Compound; Symmetry; System; experiment; Functional; Remark; Result
CaCuFeGe₂; I4̄m2; -; -; DFT (LDA); not the ground state; net magnetic moment μ 0.36 μB/atom
MnFe2Cd; P4/mmm; -; -; DFT (LDA); doubtful; "elastic stiffness constant C44 120.0 GPa; MCA energy (positive for easy-axis anisotropy) -0.026 meV/atom; magnetocrystalline anisotropy energy density (positive for an easy axis) -0.334 MJ/m³; orbital contribution to the magnetic moment of the most magnetic element 0.011 μB; Poisson's ratio ν_H in the Hill approximation 0.307"
Nb3Ru; P4/mmm; -; -; PBEsol+DMFT; -; "largest paramagnetic-state d-shell local moment at long times 0.105 μB; largest instantaneous d-shell magnetic moment 1.724 μB; QP mass enhancement 1.112"
AlCd₂; Immm; -; -; PET-MAD-S 1.6 (machine-learned potential); -; V/N 19.9 Å³ per atom
Ba₃Cu₂O₅S₂Sc₂; I4/mmm; -1% biaxial strain in the (110) plane; unstrained Ba3Cu2O5S2Sc2 (I4/mmm): band gap 3.27 eV (powder, diffuse reflectance); DFT-PBEsol; -; calculated electronic band gap 1.60 eV
A15 CoV₃; -; -3% uniaxial strain along [001], other dimensions held; -; DFT-PBEsol; -; "DOS near E_F (about ±0.2 eV) 0.774 states/eV per atom; E_strained − E_unstrained 16.30 meV/atom; axial stress under uniaxial loading (tensile positive) -14.82 GPa"
Fe3Al2Ga; P-3m1; -; -; PBEsol+DMFT; -; calculated electronic band gap 0.00 eV
GaPd; Pm3̄m; -; GaPd (P213): volume 14.68 Å³/atom (295 K, diffraction); PET-OMAD-S (machine-learned potential); -; V/N 14.4 Å³ per atom
Fe₄IrPdSi₂; P4̄m2; -; -; DFT-PBEsol; -; net magnetic moment μ 1.19 μB/atom
AsB₆P₅; Cm; +3.38% shear strain between [001] and [010]; -; DFT-HSE06; -; calculated lowest direct band-gap energy E_dir 2.110 eV
Ga2BPAs2; Imm2; -; -; DFT-PBEsol; -; V/N 18.4 Å³ per atom
AlGaSe₃; Cmc2₁; +1% uniaxial strain along [001]; -; rev-vdW-DF2; -; calculated lowest direct band-gap energy E_dir 0.762 eV
BaCdCu₄O₆; Pmm2; -; -; SevenNet-0 (machine-learned potential); without LO-TO splitting; highest optical phonon frequency at Γ 530 1/cm
STe₂Zn₃; Imm2; -; -; DFT-PBEsol; -; wavenumber of the lowest-lying optical phonon at the Brillouin zone centre (negative if imaginary) 54.44 1/cm
1T-SiTe2; P-3m1; +3% uniaxial strain along [11-20], other dimensions held; -; HISS; -; calculated electronic band gap 0.00 eV
NiAu6Al; P4/mmm; -; -; MACE-MPA-0 (machine-learned potential); -; V/N 16.7 Å³ per atom
Nb₂Pt₂Se₅Te₃; Pm; -; -; rev-vdW-DF2; -; average Nb-site bond length (8 nearest neighbors) 2.776 Å
C₁₄H₄S₁₂; P1̄; +2.4% biaxial strain in the (010) plane; unstrained C14H4S12 (P-1): volume 15.67 Å³/atom (292 K, diffraction); r2SCAN+D3(BJ)-ATM; -; V/N 15.9 Å³ per atom
Mo₂S₂SeTe; -; 2D slab, +2.4% biaxial strain in its plane; -; DFT-PBEsol; doubtful; IP 5.68 eV
BiHSrZn; P3m1; -; -; DFT-r2SCAN; -; "Voigt–Reuss–Hill shear modulus 29.81 GPa; aggregate Young's modulus Y (VRH) 72.79 GPa; elastic stiffness constant C11 101.6 GPa; elastic stiffness constant C12 30.43 GPa; elastic stiffness constant C13 20.37 GPa"
Pt₇Ti; I4/mmm; -; -; GFN1-xTB (tight binding); -; V/N 16.8 Å³ per atom
CdSnCl6; P312; -; -; N12-SX; -; calculated lowest direct band-gap energy E_dir 2.920 eV
Pb₅SSe₄; C2/m; +2% biaxial strain in the (001) plane, other dimensions held; -; DFT-HSE06; -; "average nearest-neighbor distance 3.064 Å; shortest center-to-vertex distance in the S coordination polyhedron 3.024 Å; distance from S to its farthest first-shell neighbor 3.072 Å"
CrPdSe₄; P2/m; no spin; -; rev-vdW-DF2; -; "cell length a 5.365 Å; b-axis lattice constant 3.416 Å; lattice parameter c 6.450 Å; density 6.674 g/cm³; average nearest-neighbor distance 2.443 Å"